{"compound": "MgCdAlGa3Se8", "space_group": "R3m", "method": "PBE+D3(BJ)", "remark": "doubtful: it includes the strain energy of another functional's geometry", "E_f [eV per atom]": -0.65}
{"compound": "ZrSi5N8", "space_group": "I-4", "method": "LDA", "lattice constant a [Å]": 6.648, "c-axis length [Å]": 6.536, "D_calc [g/cc]": 3.951, "mean nearest-neighbor separation [Å]": 1.747, "smallest first-neighbour distance of silicon [Å]": 1.696, "longest center-to-vertex distance in the Si coordination polyhedron [Å]": 1.801}
{"compound": "CrMn2", "space_group": "Fmmm", "method": "MEAM (force field)", "volume [Å3/atom]": 12.3}
{"compound": "MnCo2NiAl4", "space_group": "Pmmm", "system": "Pmmm order", "method": "SevenNet-l3i5 (machine-learned potential)", "volume [Å3/atom]": 12.1}
{"compound": "Al2Sc3N5", "space_group": "R-3m", "method": "PET-OMAD-S (machine-learned potential)", "E_f [eV per atom]": -1.75}
{"compound": "Ti3VC2N2", "space_group": "R3m", "system": "-3% biaxial strain in the (0001) plane", "method": "r2SCAN", "density of states within about 0.2 eV of the Fermi energy [states/eV per atom]": 0.392, "strain energy [meV atom⁻¹]": 35.43, "mean biaxial stress (tension positive) [GPa]": -20.17}
{"compound": "ZnSnP2", "space_group": "Aem2", "method": "GLLB-SC", "calculated E_gap [eV]": 1.35, "expt.": "ZnSnP2 (I-42d): band gap = 1.66 eV (298 K, direct)"}
{"compound": "CuBS2", "space_group": "I-42d", "system": "+1.2% biaxial strain in the (001) plane", "method": "PBEsol", "remark": "without LO-TO splitting", "highest Γ-point phonon frequency [cm⁻¹]": 653}
{"compound": "Ag2ClBr", "space_group": "R-3m", "system": "+1.5% biaxial strain in the (0001) plane", "method": "PET-OMat-S (machine-learned potential)", "volume [Å3/atom]": 23.7}
{"compound": "19H-SiC", "space_group": "P3m1", "system": "+1.5% uniaxial strain along [0001]", "method": "HSE06@PBE", "calculated smallest valence-to-conduction band gap at the same k-point [eV]": 4.144, "expt.": "unstrained SiC (3C, F-43m): smallest direct gap = 6.0 eV (298 K)"}
{"compound": "VNbO4", "space_group": "P21/c", "system": "spins ferromagnetic", "method": "r2SCAN", "magnetic moment [μB/atom]": 0.33}
{"compound": "Ag2InSbO5", "space_group": "P4mm", "method": "PBE", "density of states within about 0.2 eV of the Fermi energy [states/eV per atom]": 0.536}
{"compound": "ilmenite-type MgGeO3", "space_group": "R-3", "system": "+1.5% uniaxial strain along [11-20]", "method": "r2SCAN", "electron band mass [m₀]": 0.36}
{"compound": "CsPbBr2Cl", "space_group": "P4/mmm", "system": "-1% biaxial strain in the (110) plane", "method": "LDA", "lattice constant a [Å]": 5.795, "c-axis length [Å]": 5.455, "D_calc [g/cc]": 4.854, "mean nearest-neighbor separation [Å]": 3.046, "smallest first-neighbour distance of cesium [Å]": 3.979, "longest center-to-vertex distance in the Cs coordination polyhedron [Å]": 4.139}
{"compound": "anti-Ruddlesden-Popper Sr4Sb2O", "system": "+4.5% shear strain between [100] and [001]", "method": "PET-OMat-S (machine-learned potential)", "strain energy [meV atom⁻¹]": 4.840, "tangential stress [GPa]": 1.124}
{"compound": "Pt2Hg2O7", "space_group": "Fd-3m", "system": "+2% uniaxial strain along [001]", "method": "PBE", "remark": "doubtful", "density of states within about 0.4 eV of the Fermi energy [states/eV per atom]": 0.505}
{"compound": "RuNiSi4", "space_group": "R-3m", "method": "WC", "remark": "doubtful: it includes the strain energy of another functional's geometry", "E_f [eV per atom]": -0.36}
{"compound": "Ga4N3P", "space_group": "P-43m", "method": "r2SCAN", "E_f [eV per atom]": -0.39}
{"compound": "Sn2GeSiO8", "space_group": "Pmmm", "method": "PBEsol", "electron band mass [m₀]": 0.22}
{"compound": "alpha-GeTe", "space_group": "R3m", "system": "at 1.5 GPa", "method": "SevenNet-l3i5 (machine-learned potential)", "volume [Å3/atom]": 27.0, "expt.": "GeTe (Fm-3m) at ambient pressure: volume = 26.81 Å³/atom (diffraction)"}
{"compound": "GaS", "system": "sheet", "method": "PBEsol", "lattice constant a [Å]": 3.560, "vertical distance between the top and bottom atoms [Å]": 4.615, "longest center-to-vertex distance in the Ga coordination polyhedron [Å]": 2.434}
{"compound": "ScNbO4", "space_group": "P-4m2", "method": "LDA", "remark": "doubtful", "electron band mass [m₀]": 0.59}
{"compound": "Au4PbSnP4", "space_group": "Amm2", "system": "-0.75% biaxial strain in the (001) plane", "method": "r2SCAN", "remark": "doubtful", "density of states at the Fermi energy [states/eV per atom]": 0.313}
{"compound": "Mg2SSe", "space_group": "P-4m2", "method": "HSE06", "calculated E_gap [eV]": 3.85}
{"compound": "CaZn3O4", "space_group": "Amm2", "system": "+2% biaxial strain in the (010) plane, other dimensions held", "method": "PBEsol", "calculated E_gap [eV]": 1.07}
{"compound": "A-type Lu2O3", "space_group": "P-3m1", "method": "PBE", "total (electronic + ionic) dielectric constant": 20.9, "expt.": "Lu2O3 (Ia-3): static permittivity = 12.9 (293 K, at 0.5 to 1.5 MHz)"}
{"compound": "KNaHI", "space_group": "P4mm", "method": "PBE", "G_H [GPa]": 4.01, "Young's modulus (Voigt–Reuss–Hill average) [GPa]": 10.80, "stiffness matrix element C11 [GPa]": 25.74, "stiffness matrix element C12 [GPa]": 4.84, "stiffness matrix element C13 [GPa]": 5.30}
{"compound": "zinc-blende CdS", "system": "at 1 GPa", "method": "HSE06", "calculated E_gap [eV]": 2.23, "expt.": "CdS (sphalerite, F-43m) at ambient pressure: band gap = 2.42 eV (298 K)"}
{"compound": "Y2PTe2Se", "space_group": "P-3m1", "method": "MACE-MPA-0 (machine-learned potential)", "remark": "without LO-TO splitting", "highest Γ-point phonon frequency [cm⁻¹]": 203}
{"compound": "HfZrS4", "system": "ultrathin sheet", "method": "PBE0@PBE", "conduction band minimum below the vacuum level [eV]": 4.43}
{"compound": "BaCa2Sn3O9", "space_group": "P4/mmm", "system": "on the lattice of BaSr2Sn3O9", "method": "PBE", "remark": "doubtful", "calculated smallest valence-to-conduction band gap at the same k-point [eV]": 1.686}
{"compound": "Ca2ZrTiO6", "space_group": "P4/mmm", "system": "on the lattice of Pb2ZrTiO6", "method": "MACE-MPA-0 (machine-learned potential)", "stiffness matrix element C44 [GPa]": 65.49}